Simulation summary

We ran HSE06 on TlCrO2Cl2 (Pmm2) (spins alternating (001) planes) and found that its theoretical band gap is 2.60 eV. When W₃VTe₈ (P-6m2) is calculated with r2SCAN+rVV10 (remark: doubtful: the gap is so narrow that the bands may be crossed or inverted), the theoretical band gap is 0.14 eV. We ran DSH on cyclohexasulfur (S) (at 2 GPa) and found that its theoretical band gap is 3.47 eV. Experiment gives S (native sulfur, Fddd) at ambient pressure a band gap of 2.6 eV (approximate). When MgPb₂SeTe₂ (Immm) is calculated with r²SCAN, the theoretical band gap is 1.08 eV. We ran DD-RSH-CAM on Ag₂MgSiO₄ (I-4) (at 8 GPa) and found that its theoretical band gap is 3.82 eV. We ran DD-r2SCANH on AlAu₃O₆ (C2/m) (+0.5% uniaxial strain along [010]) and found that its theoretical band gap is 2.30 eV. We ran HISS on Ba2MnP2O8 (C2/m) and found that its theoretical band gap is 4.51 eV. We ran HSE06 on C₆H₁₈Cr₂N₁₂ (R-3) (+0.8% uniaxial strain along [1-100]) and found that its theoretical band gap is 4.69 eV. We ran PBEsol on ZrCoSi (P6₃mc) and found that its theoretical band gap is 0.00 eV. When C₁₀Br₂₂ (P-1) (-1.6% biaxial strain in the (100) plane) is calculated with HSE06+D3(BJ), the theoretical band gap is 0.00 eV. We ran PBEsol+DMFT on TiRhCoGe (R3m) (+1.6% biaxial strain in the (0001) plane) and found that its theoretical band gap is 0.00 eV. When GaAl₂P₃ (P3m1) (-1.6% uniaxial strain along [0001]) is calculated with GW (G₀W₀@PBE), the theoretical band gap is 2.13 eV. When TaNb₂ReS₈ (P-6m2) is calculated with rev-vdW-DF2, the theoretical band gap is 0.00 eV. When ordered Ba₀.₇₅Sr₀.₂₅Mg (P4/mmm) is calculated with r2SCAN-L, the theoretical band gap is 0.00 eV. We ran SOGGA on Nb₃Mo₂Ru (Cmmm) and found that its theoretical band gap is 0.00 eV. We ran evGW0@r2SCAN on monoclinic AgCNS (+2.25% shear strain between [100] and [010]) and found that its theoretical band gap is 3.90 eV. Experimentally, AgCNS (C2/c) has a band gap of 3.4 eV (powder, nanostructure, diffuse reflectance). We ran HSE06 on PdNi₄Cu₄In₃ (P3m1) and found that its theoretical band gap is 0.00 eV. When Zn₄Pb₃Se₃Te₄ (R3m) is calculated with HSE06, the theoretical band gap is 0.42 eV. We ran HSE06 on Ti₃Ru₃GeSi₂ (P-62m) and found that its theoretical band gap is 0.00 eV. When P₂OS₂ (C2/m) is calculated with DD-PBE0, the theoretical band gap is 1.88 eV. When YPt₂B₂C (I4/mmm) (+2% uniaxial strain along [001]) is calculated with PBEsol, the theoretical band gap is 0.00 eV. Measurements on unstrained YPt2B2C (LuNi2B2C type, I4/mmm) find a band gap of 0 eV (a metal, no gap). When Ba₂Sr₂TiGeS₈ (Pm) (on the lattice of Ba2Sr2PbGeS8) is calculated with ωB97X, the theoretical band gap is 7.95 eV. When RbLiPtF₆ (P-31c) is calculated with HSE06, the theoretical band gap is 5.04 eV. When Sc6Zn6SnPb2 (C2/m) (at 3 GPa) is calculated with PBEsol, the theoretical band gap is 0.00 eV.